First-principles data

CaTcO3 [Pnma] was studied in DFT-r2SCAN, where its calculated direct gap Eg^dir equals 1.38 eV.

Ga4SnSb2Te [I-42m] was studied in DFT-HSE06, where its calculated direct gap Eg^dir equals 0.68 eV and its calculated fundamental gap including spin–orbit effects equals 0.46 eV.

Within DFT-HSE06, the copper indium gallium sulfide Cu₂InGaS₄ [No. 121] is found to have a calculated direct gap Eg^dir of 1.47 eV.

the potassium sodium tungsten oxide K₃NaW₂O₈ [No. 15] was studied in DFT-r2SCAN, where its calculated direct gap Eg^dir equals 5.60 eV.

Within DFT-HSE06, the titanium tin oxide TiSnO₃ [No. 148] is found to have a calculated direct gap Eg^dir of 3.06 eV, a calculated fundamental gap including spin–orbit effects of 2.58 eV, a crystal density of 4.11 g cm⁻³ and an energy relative to the most stable decomposition products of 7 meV/atom. Experimentally, it has a band gap of 1.82 eV (powder, diffuse reflectance).

the praseodymium gallium oxide Pr₃GaO₆ [No. 36] was studied in DFT-HSE06 (remark: 4f levels left out), where its calculated direct gap Eg^dir equals 5.42 eV and its calculated fundamental gap including spin–orbit effects equals 5.25 eV.

P₂Se₃ [No. 14] was studied in DFT-HSE06, where its calculated direct gap Eg^dir equals 2.63 eV and its calculated fundamental gap including spin–orbit effects equals 2.47 eV.

Within DFT-HSE06, XeF₇I [No. 87] is found to have a calculated direct gap Eg^dir of 5.05 eV and a calculated fundamental gap including spin–orbit effects of 4.78 eV.

the indium gallium sulfide InGaS₃ [No. 36] was studied in DFT-r2SCAN, where its calculated direct gap Eg^dir equals 2.45 eV. As measured, InGaS3 (P61) has a band gap of 2.73 eV (imaging spectroscopic ellipsometry).

Within DFT-HSE06, the sodium zinc sulfide Na₂ZnS₂ [No. 72] is found to have a calculated direct gap Eg^dir of 3.59 eV.

Within DFT-HSE06, YHTe [No. 187] is found to have a calculated direct gap Eg^dir of 2.25 eV.

Within r2SCANh, rock-salt GaN [Fm-3m] is found to have a calculated direct gap Eg^dir of 4.24 eV, a calculated fundamental gap including spin–orbit effects of 1.95 eV, a crystal density of 7.49 g cm⁻³ and an energy relative to the most stable decomposition products of 477 meV/atom. Measurements on GaN (2H, P63mc) find a band gap of 3.44 eV (direct). Measurements on GaN (P63mc) find a band gap of 3.3 eV (0 K, direct). Measurements on GaN (wurtzite, P63mc) find a density of 6.1 g/cm³ (300 K).